DFT results

CaReO3 (R-3, no. 148) by r2SCAN meta-GGA → largest atomic moment 1.43 μB, magnetisation 0.00 T, lead of parallel spins over the best other order -88.1 meV per magnetic atom
Lu2MnCrO7 (P41, no. 76) by r²SCAN+U (remark: the magnetic order is undecided) → largest atomic moment 2.72 μB, magnetisation 0.49 T
TcCl4 (I4/mmm, no. 139) by r²SCAN+rVV10 → largest atomic moment 2.01 μB, magnetisation 0.30 T, size of the spin polarisation at Fermi level 96 %, lead of parallel spins over the best other order 13 meV per magnetic atom
Ba2MnFeO5 (Pma2, no. 28) by r2SCAN meta-GGA → largest atomic moment 3.48 μB, magnetisation 0.00 T, lead of parallel spins over the best other order -192 meV per magnetic atom
calcite-type FeBO3 (R-3c) by DFT (PBE) → largest atomic moment 3.72 μB, magnetisation 0.00 T, lead of parallel spins over the best other order -258 meV per magnetic atom [expt.: ordered moment 4.7 μB (for Fe, at 77 K), saturation magnetisation 0.0115 T (300 K, weak ferromagnetic moment)]
CrB3O6 (P63/mmc) by r2SCAN meta-GGA → largest atomic moment 2.37 μB, magnetisation 0.00 T, lead of parallel spins over the best other order -114 meV per magnetic atom
La2NiWO6 (P21/c, no. 14) by r2SCAN meta-GGA → largest atomic moment 1.55 μB, magnetisation 0.00 T, lead of parallel spins over the best other order -89 meV per magnetic atom
RbMn2I3Br2 (C2, no. 5) by r2SCAN meta-GGA → largest atomic moment 4.27 μB, magnetisation 0.00 T, lead of parallel spins over the best other order -37 meV per magnetic atom
VP2O7 (P21, no. 4) by PBE+U (remark: the magnetic order is undecided) → largest atomic moment 0.82 μB, magnetisation 0.09 T, lead of parallel spins over the best other order 0.0 meV per magnetic atom
K3CoO2 (P42/mnm) by DFT (PBE) → largest atomic moment 1.57 μB, magnetisation 0.17 T, lead of parallel spins over the best other order 0.0 meV per magnetic atom
MoTcN10Cl4 (Cm, no. 8) by r²SCAN+rVV10 → largest atomic moment 0.09 μB, magnetisation 0.01 T, size of the spin polarisation at Fermi level 12 %, lead of parallel spins over the best other order 8 meV per magnetic atom
KFe3SiO7 (P3) by r2SCAN meta-GGA → largest atomic moment 3.84 μB, magnetisation 0.39 T, lead of parallel spins over the best other order -299 meV per magnetic atom
Mn2Au3 (I4/mmm, no. 139) by r2SCAN meta-GGA → largest atomic moment 4.20 μB, magnetisation 0.00 T, size of the spin polarisation at Fermi level 0.0 %, lead of parallel spins over the best other order -90 meV per magnetic atom
PtSnF6 (R-3, no. 148) by r2SCAN meta-GGA → largest atomic moment 1.37 μB, magnetisation 0.00 T, lead of parallel spins over the best other order -8 meV per magnetic atom
Li2MnTiO4 (C2) by r²SCAN+U → largest atomic moment 4.06 μB, magnetisation 0.00 T, lead of parallel spins over the best other order -48 meV per magnetic atom
NaCo2CrS4 (P3m1) by r2SCAN meta-GGA → largest atomic moment 2.75 μB, magnetisation 0.00 T, lead of parallel spins over the best other order -110 meV per magnetic atom
Bi4Fe6O15 (R3m) by r²SCAN+rVV10 → largest atomic moment 3.48 μB, magnetisation 0.00 T, lead of parallel spins over the best other order -439.7 meV per magnetic atom
Ba2Co2O5 (C2) by r²SCAN+U → largest atomic moment 2.65 μB, magnetisation 0.00 T
Ba2FeWO6 (Fm-3m, no. 225) by r2SCAN meta-GGA → largest atomic moment 3.64 μB, magnetisation 0.35 T, size of the spin polarisation at Fermi level 100 %, lead of parallel spins over the best other order 11 meV per magnetic atom [expt.: Ba2FeWO6 (I4/m): ordered moment 3.49 μB (for Fe, 10 K, neutron powder diffraction)]
USb2 (P4/nmm, no. 129) by r2SCAN meta-GGA → largest atomic moment 2.30 μB, magnetisation 0.00 T, size of the spin polarisation at Fermi level 0.0 %, lead of parallel spins over the best other order -42 meV per magnetic atom [expt.: ordered moment 1.88 μB (for U)]
NaNi3O6 (C2/m, no. 12) by r²SCAN+rVV10 (remark: the magnetic order is undecided) → largest atomic moment 0.80 μB, magnetisation 0.00 T, lead of parallel spins over the best other order -1 meV per magnetic atom
Li2CrO3 (Immm) by r²SCAN+U → largest atomic moment 1.81 μB, magnetisation 0.48 T, size of the spin polarisation at Fermi level 100 %, lead of parallel spins over the best other order 6 meV per magnetic atom
Cr2NbO5F (P1, no. 1) by r²SCAN+rVV10 → largest atomic moment 2.41 μB, magnetisation 0.00 T, lead of parallel spins over the best other order -5 meV per magnetic atom
CrMnAs (P4/nmm, no. 129) by DFT (PBE) → largest atomic moment 2.99 μB, magnetisation 0.00 T, size of the spin polarisation at Fermi level 0.0 % [expt.: ordered moment 3.14 μB (Cu2Sb type, for Mn, M(II) site, mainly Mn)]